Computed values

Experimentally, LaCuOS (P4/nmm) has a volume of 17.00 Å³/atom (diffraction). When LaCuOS (space group P4/nmm) is calculated with PET-MAD-S 1.6 (machine-learned potential), the volume per atom is 16.8 A^3/atom. When ScBa₂NbO₆ (space group P4/mmm) is calculated with GGA-PBE, the volume per atom is 14.3 A^3/atom.